First-principles data

| compound | space group | case | method | remark | result | lab value |
|---|---|---|---|---|---|---|
| NiCoCr4S8 | F-43m | - | r²SCAN | - | density 4.00 g/cm³; energy above competing phases 2 meV/atom; cohesive energy 4.27 eV/atom | - |
| Mn3N (11-21) | P6322 | - | RPBE | - | adsorption energy of H by RPBE -0.63 eV | - |
| Co7Si16As | Fm-3m | - | r²SCAN | - | bulk modulus 173 GPa | - |
| Al2MoO6 | P42/mnm | - | py-sc-fermi, on r2SCAN's energies with HSE06's band edges | perhaps far too low | log10 of the free holes per cm³ at 700 K 5.8 | - |
| Ba5In4Bi5 | P4nc | - | r2SCAN+rVV10 | with most of the surface rearranged | elongation of the equilibrium shape 1; flatness of the equilibrium shape 1.129; share of the equilibrium shape on its main form of face 29 %; mean surface energy of the equilibrium shape 0.60 J/m²; formation energy of a 5 nm particle -0.682 eV per atom; sphericity of the equilibrium shape 0.97 | - |
| fergusonite lanthanum niobate | - | - | HSE | - | computed least direct gap 5.44 eV; computed band gap with spin-orbit coupling 5.37 eV | band gap = 4.35 eV (monoclinic fergusonite, powder, UV-vis diffuse reflectance) |
| Nb5InC2 | Immm | - | r²SCAN | - | density 8.25 g/cm³; energy above competing phases 181 meV/atom; cohesive energy 6.53 eV/atom; states at Fermi level 0.37 per eV per atom | - |
| Sc5As2 | C2/c | - | r²SCAN | - | net moment 0.21 μB/atom | - |
| MgAl8 | I4/mmm | - | r2SCAN+rVV10 | - | bulk modulus 84 GPa | - |
| Ni4Al3Si (211) | Im-3m | no spin | r²SCAN | - | work function 4.70 eV | - |
| Y4SnN3 | P63/mmc | - | r2SCAN+rVV10, harmonic | - | lowest optical phonon at Γ (negative if imaginary) by r2SCAN 41 cm⁻¹; highest phonon at Γ without the LO shift by r2SCAN 512 cm⁻¹; lowest phonon among the waves that double the cell (negative if imaginary) by r2SCAN 23 cm⁻¹; most imaginary phonon (negative, or 0 if there is none) by r2SCAN 0 cm⁻¹; top of the phonon spectrum by r2SCAN 514 cm⁻¹; mean phonon frequency by r2SCAN 258 cm⁻¹ | - |
| Nb3AlC | Cmcm | dilute Co solute | GGA-PBEsol | - | heat of solution of Co on Al's site 0.51 eV; heat of solution of Co on Al's site at saturation 1.61 eV; change of volume by one atom of Co on Al's site -4.3 Å³ | - |